When KIn(TeO3)2 (No. 62) is calculated with optB86b-vdW, the ΔHf is -1.47 eV/atom.
We ran MS2 on Ni2Mo3O8 (P63mc) and found that its ΔHf is -1.71 eV/atom.
Experiment gives YAl2 (Fd-3m) a formation enthalpy of -151 kJ/mol (298 K). We ran r2SCAN on cubic Laves phase YAl2 and found that its ΔHf is -0.59 eV/atom.
Measurements on BeCl2 (Ibam) find a formation enthalpy of -490.8 kJ/mol, or -1.696 eV/atom (orthorhombic, 298 K). We ran PBE+D3 on α-BeCl2 and found that its ΔHf is -1.49 eV/atom.
In experiments on AlBr3 (P21/c), the formation enthalpy is -526.2 kJ/mol (298 K). When AlBr3 (P21/c) is calculated with r²SCAN+D3, the ΔHf is -1.23 eV/atom.
When Sm2Mn3Sb4S12 (No. 12) is calculated with SCAN, the ΔHf is -0.98 eV/atom.
In experiments on WCl4 (C2/m), the formation enthalpy is -443.1 kJ/mol (298 K). We ran BEEF-vdW, with its ensemble's spread on WCl4 (No. 12) and found that its ΔHf is -0.95 eV/atom.
Experimentally, PbO2 (P42/mnm) has a formation enthalpy of -277 kJ/mol (tetragonal). We ran HSE06, corrected for spin-orbit coupling on β-PbO2 and found that its ΔHf is -0.66 eV/atom.
Measurements on Dy2O3 (Ia-3) find a formation enthalpy of -1863.1 kJ/mol (298 K). We ran B3LYP on cubic Dy2O3 and found that its ΔHf is -3.92 eV/atom.
Experiment gives K2O2 (Cmce) a formation enthalpy of -495.8 kJ/mol (298 K). We ran optB88-vdW on K2O2 (Cmce) and found that its ΔHf is -1.30 eV/atom.
In experiments on SnO (P4/nmm), the formation enthalpy is -285.8 kJ/mol (298 K). When alpha-SnO (No. 129) is calculated with RPBE, the ΔHf is -1.14 eV/atom.
When SrSe (Fm-3m) is measured, the formation enthalpy is -385.8 kJ/mol (298 K). We ran B3LYP on rock-salt SrSe (Fm-3m) and found that its ΔHf is -2.37 eV/atom.
We ran r²SCAN+D4 on BiPS4 (Ibca) and found that its ΔHf is -0.39 eV/atom.
We ran RPBE on SrMgF4 (No. 4) and found that its ΔHf is -3.59 eV/atom.
In the lab, RhPb (P6/mmm) shows a formation enthalpy of -33 kJ/mol (high-temperature direct synthesis calorimetry). When CoSn-type RhPb is calculated with r²SCAN+rVV10, the ΔHf is -0.14 eV/atom.
When Rb4Ge(P2Se6)2 (No. 29) is calculated with r²SCAN+D3, the ΔHf is -0.67 eV/atom.
We ran PBEsol on Rb(H2SeO3)(HSeO3) (No. 19) and found that its ΔHf is -1.12 eV/atom.
When GeTe (R3m) is measured, the formation enthalpy is -7.8 kcal/mol (298 K). We ran PBE on cubic GeTe (Fm-3m) and found that its ΔHf is -0.07 eV/atom.
In experiments on Ni3S2 (R32), the formation enthalpy is -203 kJ/mol (trigonal, 298 K). We ran PET-OMat (a learned potential that was trained on PBE), at its own relaxed structure and not DFT's on heazlewoodite (Ni3S2) and found that its ΔHf is -0.35 eV/atom.
When empressite (AgTe) is calculated with r²SCAN+D4, the ΔHf is -0.06 eV/atom.
We ran BEEF-vdW on ZrB12 (No. 225) and found that its ΔHf is -0.23 eV/atom.
When L12 Pd3Sn is calculated with PBE, the ΔHf is -0.50 eV/atom.
In experiments on UAs2 (P4/nmm), the formation enthalpy is -0.8671 eV/atom (298 K). When UAs2 (No. 129) is calculated with BLYP, the ΔHf is -0.64 eV/atom.
We ran rev-vdW-DF2 on Rb5Li6B11O22 (No. 5) and found that its ΔHf is -2.45 eV/atom.